Simulation summary

Fe13Mn3 (space group P4/mmm) by PET-OMat-S (machine-learned potential) -> lowest Γ-point phonon frequency excluding acoustic modes (imaginary reported as negative) 154.6 cm⁻¹
trigonal Ta4Sn2C3Ge3 (space group P3m1, #156) by DFT-LDA -> average volume per atom 18 Å3/atom
trigonal AlInCu2S4 (space group P-3m1, #164) by SevenNet-l3i5 (machine-learned potential) -> lowest Γ-point phonon frequency excluding acoustic modes (imaginary reported as negative) 17.51 cm⁻¹
orthorhombic V3HfSi8 (space group Amm2, #38), uniaxial strain ε = -0.75% along [001] by DFT (PBE) -> calculated VBM–CBM gap 0.0 eV
cubic AlPtMo6 (space group Pm-3, #200), biaxially strained by +1.6% in the (110) plane, cell otherwise fixed by EAM (force field) -> strain energy per atom 13.38 meV atom⁻¹, mean biaxial stress (tension positive) 8.031 GPa
cubic Ga4AsN3 (space group P-43m, #215) by DFT (PBEsol) -> calculated density 5.946 g cm⁻³, mean distance to the closest neighbouring atom 2.053 angstrom, a-axis lattice constant 4.799 angstrom, mean Ga-site bond distance (CN = 4) 2.084 angstrom
monoclinic SnGe3Te4 (space group C2/m, #12), uniaxial strain ε = -3.6% along [100] by DFT (r2SCAN) -> a-axis lattice constant 13.72 angstrom, lattice parameter b 4.345 angstrom, length of lattice vector c 7.535 angstrom, calculated density 6.368 g cm⁻³, mean distance to the closest neighbouring atom 2.958 angstrom, shortest Ge–neighbor distance in the first coordination shell 2.914 angstrom
CoNiC2O6 (space group R-3) by DFT (PBE) -> a-axis lattice constant 4.661 angstrom, length of lattice vector c 14.95 angstrom, calculated density 4.207 g cm⁻³, mean distance to the closest neighbouring atom 1.460 angstrom
rhombohedral In2Au (space group R3m, #160), [0001] axis strained by +1.5%, remaining dimensions unchanged by DFT (PBE) -> calculated VBM–CBM gap 0.0 eV; vs expt.: unstrained In2Au (Fm-3m): band gap = 0 eV (a metal, no gap)
orthorhombic LaNbO4 (lanthanum niobate) (space group Pmc21, #26) by SevenNet-l3i5 (machine-learned potential) -> average volume per atom 14 Å3/atom; vs expt.: LaNbO4 (C2/c): volume = 13.95 Å³/atom (diffraction)
orthorhombic TaScY2O7 (space group Cmmm, #65) by DFT (PBE) -> calculated density 5.868 g cm⁻³, mean distance to the closest neighbouring atom 2.099 angstrom, a-axis lattice constant 7.316 angstrom, lattice parameter b 10.50 angstrom, length of lattice vector c 3.798 angstrom, mean Y-site bond distance (CN = 6) 2.293 angstrom
orthorhombic V2TiZrSi4 (space group Pmm2, #25) by AM05 -> calculated VBM–CBM gap 0.0 eV
orthorhombic Ga2Pd2TaSc (space group Pmc21, #26) by DFT (PBEsol) -> average volume per atom 16 Å3/atom
orthorhombic VNBr (space group Cmmm, #65) by PET-OMat-S (machine-learned potential) -> Hill-averaged shear modulus GH 57.25 GPa, VRH-averaged elastic modulus E 145.9 GPa
Mn3FeGe4 (space group R3), at 6 GPa by MACE-MPA-0 (machine-learned potential) -> average volume per atom 13 Å3/atom
cubic Sr3AsBi (space group Pm-3m, #221) by CHGNet 0.3.0 (machine-learned potential) -> average volume per atom 40 Å3/atom
trigonal ReSnW2S8 (space group P3m1, #156) by DFT (PBEsol) (remark: doubtful: it includes the strain energy of another functional's geometry) -> E_f -0.5 eV per atom
In4P3As (space group Cm), -0.5% biaxial strain in the (010) plane by DFT (r2SCAN) -> calculated VBM–CBM gap 0.8 eV
orthorhombic PbNbBa2O6 (space group Amm2, #38) by DFT (PBE) -> calculated VBM–CBM gap 0.0 eV
monoclinic InSc2Y3N6 (space group Cm, #8), under biaxial strain of -1.5% in the (010) plane by DFT (PBEsol) -> largest In–ligand distance in the first coordination shell 2.422 angstrom, strain perpendicular to the (010) plane 0.880 %
tetragonal SnGe3 (space group P-4m2, #115), ordered, space group Pmm2 by WC (remark: doubtful: it includes the strain energy of another functional's geometry) -> total energy with respect to the P-4m2-ordered phase -0.033 meV atom⁻¹
tetragonal ThGeO4 (thorium germanate) (space group I41/a, #88), under biaxial strain of +0.75% in the (001) plane by DFT (PBEsol) -> calculated VBM–CBM gap 4.0 eV
trigonal Sn2TiS3Se3 (space group P3m1, #156), at 0.5 GPa by rev-vdW-DF2 -> a-axis lattice constant 3.662 angstrom, length of lattice vector c 17.67 angstrom, calculated density 5.004 g cm⁻³, mean distance to the closest neighbouring atom 2.598 angstrom, mean Ti-site bond distance (CN = 6) 2.586 angstrom
tetragonal HfZrO4 (space group P-4m2, #115), under biaxial strain of +1% in the (001) plane by DFT (PBEsol) -> average volume per atom 11 Å3/atom